Simulation summary

DFT-PBEsol run on MgMnCoPt (P-43m) finished: net spin moment = 1.04 μ_B/atom
DFT-r2SCAN run on TiMoCo3Pt3 (P-4m2), -1.5% biaxial strain in the (001) plane finished: net spin moment = 0.48 μ_B/atom
WC run on cubic Fe (elemental iron) (Fm-3m), ε_[111] = +1.5%, uniaxial (remark: doubtful: differences from other cells or methods may come from unequal k-meshes, smearings or other settings) finished: net spin moment = 0.42 μ_B/atom; vs measured: unstrained Fe (cubic): saturation moment per atom 2.22 μB (low temperature)
DFT-r2SCAN run on Ti4Ir2Co4NiPtAl4 (I-42m), -2% uniaxial strain along [001] finished: net spin moment = 0.37 μ_B/atom
DFT-r2SCAN run on monoclinic FePd8Cu2 (C2/m), biaxial ε∥ = -2%, (001) plane finished: net spin moment = 0.48 μ_B/atom
DFT-r2SCAN run on GdCuIn (P-62m) finished: net spin moment = 2.47 μ_B/atom
DFT-r2SCAN run on orthorhombic Fe5Ge2 (Ibam), (001) in-plane biaxial strain of +2%, no out-of-plane cell relaxation (remark: doubtful: it relaxed to a cell whose proportions differ from the given one's by over 8%) finished: net spin moment = 1.89 μ_B/atom
MGGAC run on rhombohedral Mg2In3MnS8 (R-3m) finished: net spin moment = 0.29 μ_B/atom
DFT-HSE06 run on rhombohedral MgVN2 (R-3m), ferromagnetic (10-11) planes stacked antiferromagnetically finished: net spin moment = 0.00 μ_B/atom
DFT-r2SCAN run on rhombohedral Lu2CoCuO6 (R-3) finished: net spin moment = 0.20 μ_B/atom
DFT-PBEsol run on MgMn5Se6 (P-62m) finished: net spin moment = 1.98 μ_B/atom
DFT-PBEsol run on tetragonal KCo2Se2 (I4/mmm) finished: net spin moment = 0.36 μ_B/atom
DFT-PBEsol run on tetragonal Sc2CoAl (P4/mmm) finished: net spin moment = 0.13 μ_B/atom
DFT-r2SCAN run on Ni4Pt5Cu (P4/mmm) finished: net spin moment = 0.55 μ_B/atom
DFT-PBEsol run on hexagonal Ni6ZnPb (P-6m2) finished: net spin moment = 0.12 μ_B/atom
HISS run on cubic PuSi (plutonium monosilicide) (F-43m) (remark: not the ground state) finished: net spin moment = 2.01 μ_B/atom; vs measured: PuSi (Pnma): saturation moment per atom 0.165 μB (saturation magnetisation)
DFT-PBEsol run on tetragonal Nd2CuO4 (neodymium copper oxide) (I4/mmm) finished: net spin moment = 0.80 μ_B/atom
DFT-PBEsol run on CoAu6 (R-3m) finished: net spin moment = 0.26 μ_B/atom
DFT-r2SCAN run on rhombohedral NiTiO3 (nickel titanium trioxide) (R32), R32 ordered phase, 12% dissimilar pairs finished: net spin moment = 0.40 μ_B/atom; vs measured: NiTiO3 (R-3): saturation moment per atom 0.446 μB (in a saturating field, 1.5 K, pulsed-field magnetisation)
DFT-HSE06 run on monoclinic Fe2Co3Mn4 (C2/m) finished: net spin moment = 2.82 μ_B/atom
TM run on tetragonal Fe4IrNiSi2 (P-4m2) finished: net spin moment = 1.21 μ_B/atom
DFT-HSE06 run on trigonal RbCrVCl6 (P-31c), (0001) in-plane biaxial strain of +1.5%, no out-of-plane cell relaxation finished: net spin moment = 0.67 μ_B/atom
DFT-r2SCAN run on TiNiSi-type MnCoGe finished: net spin moment = 1.32 μ_B/atom; vs measured: saturation moment per atom 1.38 μB (TiNiSi type, approximate)
WC run on anti-ThCr2Si2-type Dy2BiO2, at a pressure of 10 GPa finished: net spin moment = 1.98 μ_B/atom